Simulation summary

According to SCAN, C15 Laves phase CeIr2 has an enthalpy of formation of -0.9 eV atom⁻¹.

According to r2SCAN+D4, orthorhombic LaScO3 in Pnma has an enthalpy of formation of -3.9 eV atom⁻¹.

At the r2SCAN, corrected for spin-orbit coupling level, CdSnP2 chalcopyrite shows an enthalpy of formation of -0.2 eV atom⁻¹. When CdSnP2 (I-42d) is measured, the formation enthalpy is -89.8 kJ/mol.

According to BEEF-vdW, with its ensemble's spread, sigma-phase Ta2Al has an enthalpy of formation of -0.3 eV atom⁻¹. Experiment gives it a formation enthalpy of -34.2 kJ/mol, or -0.118 eV/atom (298 K, Knudsen effusion mass spectrometry).

At the optB88-vdW level, CaTiSiO5 in #15 shows an enthalpy of formation of -3.3 eV atom⁻¹. Experiment gives CaTiSiO5 (titanite, P21/c) a formation enthalpy of -2603 kJ/mol (298 K).

At the r2SCAN0 level, Ag2MoI4O14 in #15 shows an enthalpy of formation of -0.5 eV atom⁻¹.

According to RPBE, kesterite-type Cu2ZnGeSe4 has an enthalpy of formation of -0.3 eV atom⁻¹.

At the rVV10 level, cubic antiperovskite MgNi3C shows an enthalpy of formation of -0.1 eV atom⁻¹.

At the PBE0 level, TeCl4 in #15 (remark: it relaxed far from the starting structure) shows an enthalpy of formation of -0.6 eV atom⁻¹. As measured, it has a formation enthalpy of -77.2 kcal/mol (298 K).

At the MACE-MPA-0 (a learned potential that was trained on PBE), at its own relaxed structure and not DFT's level, L12 PtCu3 shows an enthalpy of formation of -0.1 eV atom⁻¹. In experiments on it, the formation enthalpy is -0.112 eV per atom.

At the revTPSS level, LaOBr in #129 shows an enthalpy of formation of -3.1 eV atom⁻¹.

At the revPBE+D3 level, NbSbO4 in Pna21 shows an enthalpy of formation of -2.0 eV atom⁻¹.

According to vdW-DF-cx, wolframite InTaO4 in #13 has an enthalpy of formation of -2.5 eV atom⁻¹.

According to optB88-vdW, CuH in P63mc has an enthalpy of formation of 0.1 eV atom⁻¹. Experiment gives it a formation enthalpy of 21 kJ/mol (298 K, standard heat of formation).

According to vdW-DF3-opt2, BeAlSiO4(OH) in #14 has an enthalpy of formation of -2.7 eV atom⁻¹. Experiment gives it a formation enthalpy of -2533 kJ/mol (euclase, 298 K).

According to BLYP, ScSI in #59 (remark: it relaxed far from the starting structure) has an enthalpy of formation of -1.7 eV atom⁻¹.